First-principles data

With GW (G₀W₀@PBE), we obtain for orthorhombic CdSeTeZn in Pmm2, #25 (+2% biaxial strain in the (001) plane) a calculated lowest direct band-gap energy E_dir of 1.465 eV. With mBJ, we obtain for orthorhombic Ga2O4Sn in Ama2, #40 a calculated lowest direct band-gap energy E_dir of 4.081 eV. With PET-OMat-S+D3(BJ) (machine-learned potential), we obtain for Al4TeSeS2 in P3m1 an elastic tensor component C44 of 8.48 GPa and a Hill-averaged Poisson ratio of 0.258. With DFT (PBEsol), we obtain for tetragonal AgTi2 in I4/mmm, #139 (at 4.5 GPa) a D(E) averaged from about 0.2 eV below to about 0.2 eV above E_F of 0.731 states/eV per atom and an average v_F of 3.287 10⁵ m/s. Calculations on orthorhombic ordered ZrSe0.5S0.5 in Imm2, #44 with PET-MAD-S 1.6 (machine-learned potential) yield a lowest optical phonon frequency at Γ (imaginary shown as negative) of 144.4 cm⁻¹. With DFT (PBE), we obtain for monoclinic yttrium tantalate (YTaO4) in P21, #4 a calculated lowest direct band-gap energy E_dir of 3.357 eV. In experiments on YTaO4 (C2/c), the optical gap is 5.0 eV (single crystal, absorption edge from Tauc plots of polarized transmittance). Calculations on orthorhombic Co4HfSi4Zr in Cmmm, #65 with DFT-LDA (remark: doubtful: it includes the strain energy of another functional's geometry) yield a heat of formation of -0.88 eV/atom. With PBE+D3(BJ), we obtain for monoclinic Se5TaTe3W3 in Pm, #6 (-0.75% uniaxial strain along [100]) a calculated VBM–CBM gap of 0.00 eV.